Calculated properties

1. Ga3P2As (Cmc21), Zn incorporated on the Ga sublattice (Zn_Ga) (site 2 of 3), 16.7% Zn: DFT (PBEsol) theoretical largest gap near EF 0.891 eV, theoretical occupied-unoccupied gap 0.000 eV
2. La4N2S3 (Pnnm), (100) slab, 6.8 Å film: DFT (PBE) (remark: doubtful: the cells may differ in a second way, such as a distortion that only some of them made, so their differences needn't come from the stated change) surface energy γ 0.66 J m-2
3. rock-salt cadmium oxide, (001) slab, 4.7 Å film: optB86b-vdW DOS within ~0.2 eV of EF 0.123 states/eV per atom
4. orthorhombic germanium monosulfide, 2D sheet, 4 layers: r2SCAN meta-GGA ionization energy 5.23 eV; vs observed: GeS (orthorhombic layered, Pnma): ionisation energy = 5.74 eV (XPS)
5. TaNbV4N6 (Amm2): PET-OMAD-S (machine-learned potential) Hill-averaged shear modulus GH 187.8 GPa, Young's modulus (Voigt–Reuss–Hill average) 469.6 GPa, maximum zone-centre vibrational frequency of the computational cell 745.8 cm^-1, energy of mixing ΔE_mix (reference states: TaNb5N6 and TaV5N6, both in space group P-62m) 17.45 meV/atom, ν_VRH 0.251, longitudinal wave velocity of the polycrystalline aggregate 8.114 km/s
6. AgCuIn2S4 (I-4): DFT (PBEsol) lattice parameter a 5.613 Å, lattice constant c 11.29 Å, density 4.941 g cm⁻³, mean nearest-neighbor separation 2.360 Å, shortest interatomic distance d_min 2.282 Å
7. cesium nickel chloride (P63/mmc): r2SCAN meta-GGA lattice parameter a 7.222 Å, lattice constant c 5.931 Å; vs observed: a = 7.17, c = 5.94 Å (BaNiO3 type)
8. orthorhombic tin selenide (Pnma), 2D sheet, 3 layers: rVV10 mean nearest-neighbor separation 2.790 Å, separation of the outermost nuclei along the surface normal 14.80 Å, avg. interlayer spacing 5.935 Å
9. cobalt (Fm-3m), (111) slab, 14.0 Å film: DFT (PBEsol) net magnetization 1.65 Bohr magnetons per atom
10. Sr2AgAuBi2 (P-6m2): HSE06+D3(BJ) theoretical electronic band gap 0.00 eV
11. CuAu-I-type Ga2AsSb, Se incorporated on the Sb sublattice (Se_Sb), 1 in 8: r2SCAN meta-GGA lattice parameter a 4.170 Å, lattice constant c 5.911 Å, mean dopant–neighbour distance over the 4 closest atoms 2.586 Å, volume change per atom -0.085 %
12. Cu (Fm-3m), (110) surface, 11.3 Å film: DFT-LDA electron work function 4.74 eV; vs observed: work function = 4.5 eV (single crystal, (110) face, angle-resolved photoemission)